With r2SCAN meta-GGA, we obtain for a (100) slab of TaZnAl in Amm2 a r2SCAN molecular adsorption energy of CO2 of -1.99 eV.
With r2SCAN+rVV10, we obtain for Mn6AlGe in P4/mmm an average energy of a set of vacancies of 1.54 eV.
With r2SCAN+rVV10, we obtain for Cs2Gd6N2Te7 in C2/m a cell volume per atom of 33.2 A^3/atom.
Calculations on MnFe2 in Cmcm with r2SCAN meta-GGA yield a density ρ of 7.20 g/cc, a signed distance to the hull of all other phases (positive above) of 100 meV per atom, a cohesive energy of 4.09 eV/atom and an electronic density of states at the Fermi level N(EF) of 0.29 per eV per atom.
Calculations on HgZn3Se4 in P-43m with a search for surface states (r2SCAN+rVV10) (remark: may differ on a face or cut of like energy) yield a calculated extension of empty surface states into the gap from the conduction band edge of 0.00 eV, a calculated energy by which filled surface states extend into the bandgap of 0.05 eV and a calculated combined extension of occupied and unoccupied surface states into the gap of 0.05 eV.
Calculations on chalcopyrite LiGaSe2 with HSE06 hybrid DFT yield a calculated bandgap of 3.17 eV. Experiment gives it a band gap of 3.4 eV (powder, optical band gap).
With r2SCAN meta-GGA, we obtain for Fe5Al2Si in I4/mmm (remark: the magnetic order is undecided) a largest atomic magnetic moment of 2.72 μ_B, a spontaneous magnetization of 0.00 T, an unsigned degree of spin polarisation at EF of 0.00 % and a min(E_non-FM) − EFM of -19 meV per magnetic atom.
Calculations on cubic SrGeO3 with HSE06 hybrid DFT yield a calculated minimum vertical gap between the valence and conduction bands of 2.80 eV, a calculated Eg (with SOC) of 2.08 eV, a density ρ of 6.32 g/cc and a signed distance to the hull of all other phases (positive above) of 123 meV per atom. Experimentally, it has a smallest direct gap of 3.5 eV (cubic perovskite) and a band gap of 2.7 eV (cubic perovskite). Experimentally, SrGeO3 (triclinic, P-1) has a density of 4.47 g/cm³ (direct density measurement).